DFT results

When Hg8Se7S (F-43m) is calculated with r2SCAN meta-GGA, the shear modulus is 13 GPa and the E is 36 GPa. When argentic fluoride (Pbcn) is calculated with HSE06 hybrid DFT, the theoretical minimum vertical gap between the valence and conduction bands is 2.61 eV and the theoretical band-gap energy (incl. SOC) is 2.54 eV. Measurements on AgF2 (alpha-AgF2, Pbca) find a band gap of 2.2 eV (ceramic, spectroscopic ellipsometry). We ran HSE06, as a correction to r2SCAN+rVV10 on the (11-20) surface of wurtsalt ZnZrN2 (remark: a learned potential puts a cut that couldn't be used 0.16 J/m² lower) and found that its ionization energy of the lowest-energy surface (HSE06) is 4.62 eV and its electron affinity χ calculated with HSE06 is 1.40 eV. We ran r2SCAN meta-GGA on zirconium monophosphide (Fm-3m) and found that its theoretical band gap is 0.00 eV. When Ni6GaSi (Fm-3m) is calculated with r2SCAN meta-GGA, the ΔE_f is -0.35 eV per atom. We ran r2SCAN meta-GGA on hexagonal molybdenum monophosphide and found that its shear modulus is 146 GPa and its E is 362 GPa. When Hf2TiO6 (P42/mnm) is calculated with r2SCAN meta-GGA, the atomic volume is 11.8 Å3/atom. When Hf2Pd2Au (Cmcm) is calculated with DFT-LDA, the ΔE_f is -0.74 eV per atom. We ran DFT (PBEsol) on Ba15MnHf16O48 (I4mm) and found that its atomic volume is 14.4 Å3/atom. We ran r2SCAN meta-GGA on Zr4AgIn3 (I4/mmm) and found that its ΔE_f is -0.33 eV per atom. We ran r2SCAN+rVV10 on CaSnF6 (Fm-3m) and found that its crystallographic density D_x is 3.05 g/cm³, its energy above the convex hull of competing phases is 15 meV/atom and its E_coh per atom is 4.71 eV per atom. We ran r2SCAN meta-GGA on Sc4Pt3Ga (R3m) and found that its bulk modulus B_0 is 127 GPa. We ran r2SCAN meta-GGA on interstitial Mg in Sr3W2O9 (C2/c) (remark: may include the filling of a band) and found that its voltage on addition of one Mg atom is -0.05 V. When the (01-18) surface of CrFeCo4Al2 (R-3m) is calculated with BEEF-vdW, on RPBE's structures, the H adsorption energy (BEEF-vdW) is -0.67 eV, the ΔE_CO* (BEEF-vdW) is -1.83 eV and the hydrogen adsorption energy minus CO adsorption energy calculated with the BEEF-vdW functional is 1.16 eV. When cadmium pyrotantalate (C2/m) is calculated with r2SCAN meta-GGA, the atomic volume is 15.5 Å3/atom. As measured, Cd2Ta2O7 (Fd-3m) has a volume of 12.71 Å³/atom (diffraction). When LiNi2S2 (P-3m1) is calculated with r2SCAN meta-GGA, the shear modulus is 28 GPa and the E is 74 GPa. When Mo2Te3Se (P21/m) is calculated with G0W0@r2SCAN, the theoretical minimum direct gap minus fundamental gap from G0W0, excluding exciton binding is 0.18 eV. When an interstitial phosphorus atom (P_i) in rock-salt burnt lime is calculated with the study of a defect (r2SCAN, against HSE06's band edges), the energy of formation of the defect with the Fermi energy at the gap centre, in the growth limit that favours it is 6.11 eV and the energy to form the interstitial from its elemental reservoir at a mid-gap Fermi level is 5.78 eV. When γ-magnesium silver antimonide is calculated with r2SCAN meta-GGA, the ΔE_f is -0.27 eV per atom. When Pt3Bi4Te2 (P21) is calculated with r2SCAN+rVV10, the ΔE_f is -0.33 eV per atom. We ran r2SCAN+rVV10 on Na2Ti2Sb2O (I4/mmm) and found that its net spin moment is 0.00 μB per atom. We ran r2SCAN+rVV10 on PrAuZn (Pnma) and found that its crystal elongation from the Wulff construction is 1.06, its flatness of the equilibrium crystal shape is 1.18, its percentage area of the main crystallographic form in the equilibrium habit is 31 %, its Wulff-shape surface energy Σγ_hkl A_hkl/ΣA_hkl is 1.25 J/m^2, its formation energy of a 5 nm nanoparticle is -0.478 eV per atom and its degree of sphericity of the equilibrium crystal habit is 0.94. We ran r2SCAN meta-GGA on Y2Zr5Ir3 (Cmc21) and found that its shear modulus is 36 GPa and its E is 96 GPa. We ran r2SCAN meta-GGA on Sr6BeSi6O18 (P1) and found that its ΔE_f is -3.08 eV per atom.